Simulation summary

compound; space group; case; experimental value; method; remark; result
Br6 Sr1 Th1; Pmma, #51; mobile holes (h⁺); -; r²SCAN + SOC; -; "(PF/τ)_max (300 K) 4.1 ×10¹⁰ W/(m K² s); (PF/τ)_max (600 K) 8.4 ×10¹⁰ W/(m K² s); (PF/τ)_max (900 K) 11 ×10¹⁰ W/(m K² s)"
AgCrSnS4; Imma; at 300 K; -; r2SCAN meta-GGA; -; "phononic part of the thermal conductivity for heat flow along the crystallographic a axis 3.9 W m⁻¹ K⁻¹; lattice contribution to the b-axis thermal conductivity 4.2 W m⁻¹ K⁻¹; κ_L,c 3.6 W m⁻¹ K⁻¹"
Au2 Ca1 O16 S4; C2/m, #12; mobile holes (h⁺); -; r²SCAN + SOC; The holes are so heavy that they may hop rather than move in bands, which the calculation assumes; "Seebeck coefficient at 900 K and a carrier concentration of 1e+18 cm⁻³ 818 μV K⁻¹; Seebeck coefficient at 900 K and a carrier concentration of 1e+19 cm⁻³ 620 μV K⁻¹; Seebeck coefficient at 900 K and a carrier concentration of 1e+20 cm⁻³ 421 μV K⁻¹; Seebeck coefficient at 900 K and a carrier concentration of 1e+21 cm⁻³ 220 μV K⁻¹"
Al1 Ga1 Te3; Cc, #9; mobile holes (h⁺); -; r²SCAN + SOC; The undoped crystal's own electrons and holes change the coefficient by 10 μV/K or more up to 10¹⁸ per cm³ at 900 K, and the second set's often at heavier doping and lower temperature too. Those values hang on the gap, and on giving electrons and holes the same relaxation time. r2SCAN usually makes a gap too narrow. HSE06 gives these bands a gap of 1.23 eV; "Seebeck coefficient at 600 K and a carrier concentration of 1e+18 cm⁻³ 554 μV K⁻¹; Seebeck coefficient at 600 K and a carrier concentration of 1e+19 cm⁻³ 359 μV K⁻¹; Seebeck coefficient at 600 K and a carrier concentration of 1e+20 cm⁻³ 187 μV K⁻¹; Seebeck coefficient at 600 K and a carrier concentration of 1e+21 cm⁻³ 74 μV K⁻¹"
juangodoyite Na2Cu(CO3)2; P2_1/c, #14; -; -; r2SCAN meta-GGA; -; "√⟨u²⟩ per Cartesian component for Na at 298 K 0.132 angstrom; √⟨u²⟩ per Cartesian component for Cu at 298 K 0.098 angstrom; √⟨u²⟩ per Cartesian component for C at 298 K 0.101 angstrom; √⟨u²⟩ per Cartesian component for O at 298 K 0.120 angstrom"
calcite-type ScBO3; -; at 600 K; -; r2SCAN meta-GGA; -; "phonon thermal conductivity (κ_ph) 8.5 W m⁻¹ K⁻¹; lattice thermal conductivity κ_pure of isotopically pure material 8.7 W m⁻¹ K⁻¹; lattice thermal conductivity at a crystallite size of 100 nm 6.9 W m⁻¹ K⁻¹; phonon thermal diffusivity 2.4 mm²/s; C_V per unit volume 3.50 MJ/(m³ K); C_v-weighted anharmonic phonon linewidth as % of frequency 2.5"
C3 N6 Y2; C2/m, #12; -; -; r2SCAN meta-GGA; -; "F_vib(50 K) 110 meV per atom; F_vib(100 K) 108 meV per atom; F_vib(200 K) 101 meV per atom; F_vib(298 K) 87 meV per atom; F_vib(600 K) 14 meV per atom; F_vib(1000 K) -132 meV per atom"
SrCu(TeO3)2; C2/c; at 300 K; -; r2SCAN meta-GGA; -; "phononic part of the thermal conductivity for heat flow along the crystallographic a axis 1.8 W m⁻¹ K⁻¹; lattice contribution to the b-axis thermal conductivity 3.2 W m⁻¹ K⁻¹; κ_L,c 2.2 W m⁻¹ K⁻¹"
V2AlC MAX phase; -; -; density = 4.81 g/cm³ (polycrystal), bulk modulus = 201 GPa (MAX phase); r2SCAN meta-GGA; -; "relative volume increase due to zero-point motion 0.67 % of volume; mean atomic volume V_at (T = 300 K) 11.94 Å³ per atom; theoretical density at a temperature of 300 K 4.90 g/cm³; bulk modulus K_0 in the static approximation 185 GPa; volumetric elastic modulus at 0 K 181 GPa; volumetric elastic modulus at 300 K 178 GPa"
Ge1 S1; P2_1/m, #11; mobile holes (h⁺); -; HSE06 + SOC; -; "Seebeck coefficient at 600 K and a carrier concentration of 1e+18 cm⁻³ 439 μV K⁻¹; Seebeck coefficient at 600 K and a carrier concentration of 1e+19 cm⁻³ 283 μV K⁻¹; Seebeck coefficient at 600 K and a carrier concentration of 1e+20 cm⁻³ 126 μV K⁻¹; Seebeck coefficient at 600 K and a carrier concentration of 1e+21 cm⁻³ 92 μV K⁻¹"
Ca3 Cu2 P4 Zn2; P-3m1, #164; at 300 K; -; r2SCAN meta-GGA; -; "ω at 50% κ_ph accumulation (100 nm grains) 86 1/cm; ω at 90% κ_ph accumulation (100 nm grains) 150 1/cm"
zinc-blende MgS; -; S 2p, reference: 2H-TaS2, in space group 194; -; r2SCAN meta-GGA; -; "core-level-to-VBM binding energy difference 159.88 eV; XPS chemical shift -0.93 eV; core-level shift excluding final-state screening -2.26 eV; final-state part of the XPS binding energy shift 1.32 eV"
AlB2-type YB2; -; -; -; r2SCAN meta-GGA; -; "max. phonon frequency 683 1/cm; mean phonon frequency 405 1/cm; Debye temperature from the mean phonon frequency 776 K; maximum phonon gap 75 1/cm; ZPE 75.3 meV per atom; specific heat at constant volume at 298 K 0.487 J g⁻¹ K⁻¹"
paraelectric SbSI; Pnma; -; -; r²SCAN+rVV10; without LO-TO splitting; highest optical phonon frequency at Γ 325 1/cm
Tb7PtI12; R-3; -; -; r²SCAN+rVV10; "has imaginary modes; without LO-TO splitting"; highest optical phonon frequency at Γ 173 1/cm
In2Te5(I); -; at 300 K; -; r²SCAN+rVV10; -; "median free path ℓ of the phonons that carry heat 20 nm; median group velocity of heat-carrying phonons 1.2 km/s; median heat-carrier lifetime 19 ps"
C2 O4 Rb2; Pbam, #55; -; -; r2SCAN meta-GGA; -; "√⟨u²⟩ per Cartesian component for Rb at 0 K 0.052 angstrom; √⟨u²⟩ per Cartesian component for C at 0 K 0.060 angstrom; √⟨u²⟩ per Cartesian component for O at 0 K 0.075 angstrom"
B2 Ba1 F8; C2/m, #12; -; volume = 12.61 Å³/atom (200 K, diffraction); r2SCAN meta-GGA; -; "orientation-averaged linear expansion coefficient α(300 K) 25.0 ppm/K; thermodynamic Gruneisen parameter (300 K) 1.24; thermal pressure coefficient at 300 K 2.8 MPa/K; relative volume increase due to zero-point motion 1.01 % of volume; mean atomic volume V_at (T = 300 K) 12.95 Å³ per atom; theoretical density at a temperature of 300 K 3.63 g/cm³"
F2 O1 Te1; P2_1, #4; -; -; r²SCAN+rVV10 and r²SCAN; -; max. energy harvesting FoM 7.9 GPa
SrIrTeO6; P-31c; -; -; r2SCAN meta-GGA; -; "root-mean-square displacement of strontium along the c axis at 298 K 0.076 angstrom; rms vibrational amplitude of strontium in a direction perpendicular to c at 298 K 0.092 angstrom; root-mean-square displacement of iridium along the c axis at 298 K 0.077 angstrom; rms vibrational amplitude of iridium in a direction perpendicular to c at 298 K 0.059 angstrom; root-mean-square displacement of tellurium along the c axis at 298 K 0.077 angstrom; rms vibrational amplitude of tellurium in a direction perpendicular to c at 298 K 0.061 angstrom"
Cr2 Mn1 O8; P-3, #147; -; -; r²SCAN+U+rVV10; -; mean atomic volume 12.9 Å³ per atom
O12 W1 Y6; R-3, #148; -; -; r2SCAN meta-GGA; -; "mean coefficient of linear thermal expansion at 100 K 3.8 ppm/K; mean coefficient of linear thermal expansion at 200 K 6.8 ppm/K; mean coefficient of linear thermal expansion at 300 K 8.1 ppm/K; mean coefficient of linear thermal expansion at 400 K 8.8 ppm/K; mean coefficient of linear thermal expansion at 500 K 9.2 ppm/K; mean coefficient of linear thermal expansion at 700 K 9.5 ppm/K"
Cd1 S1; P6_3mc, #186; at 300 K; "Cd1 S1 (greenockite, P63mc): thermal conductivity = 14 W/(m K) (in the basal plane); Cd1 S1 (phase not stated): thermal conductivity = 0.2 W/(cm K) (along c, 300 K, lattice part)"; r²SCAN+rVV10; -; "phononic part of the thermal conductivity for heat flow along the crystallographic a axis 9.2 W m⁻¹ K⁻¹; lattice contribution to the b-axis thermal conductivity 9.2 W m⁻¹ K⁻¹; κ_L,c 9.4 W m⁻¹ K⁻¹"
In2 Se4 Te1; I4/m, #87; -; -; r²SCAN+rVV10 and r²SCAN; -; "vibrational frequency with the highest IR intensity 113 1/cm; infrared intensity I_IR of the strongest IR-active phonon 1121 km/mol; infrared intensity sum 1898 km/mol; ω_LO,max 224 1/cm"